1. orthorhombic MgSe₃Zn₂ (space group Imm2): HSE06@PBE theoretical minimum direct band gap 2.675 eV
2. hexagonal NaOTl (space group P6₃mc), +0.5% (0001) biaxial strain: PBE0@PBE theoretical minimum direct band gap 3.395 eV
3. tetragonal BiO₄Y (space group I4₁/amd): DFT (r2SCAN) theoretical minimum direct band gap 1.237 eV
4. trigonal GaIn₃Se₂Te₂ (space group P3m1), +1.5% biaxial strain in (0001), no Poisson relaxation: PBE+D3(BJ) (remark: doubtful: the gap is so narrow that the bands may be crossed or inverted) theoretical minimum direct band gap 0.025 eV
5. monoclinic HfO₈Sn₃ (space group C2/m): r2SCANh theoretical minimum direct band gap 3.278 eV
6. 1T-Se₂Sn: GW (G₀W₀@PBE) theoretical minimum direct band gap 1.351 eV [experiment: smallest direct gap 1.62 eV (CdI2 type, single crystal, 300 K, forbidden direct transitions, optical absorption edge)]
7. tetragonal O₄TiZr (space group P4̄m2), at p = 12 GPa: hybrid DFT (HSE06) theoretical minimum direct band gap 4.045 eV [experiment: O4TiZr (alloy, Pbcn) at ambient pressure: band gap 3.65 eV (diffuse reflectance at room temperature)]
8. hexagonal MoSe₄W (space group P6̄m2): TASK theoretical minimum direct band gap 1.482 eV [experiment: MoSe4W (alloy, P63/mmc): smallest direct gap 1.56 eV (optical absorption at room temperature)]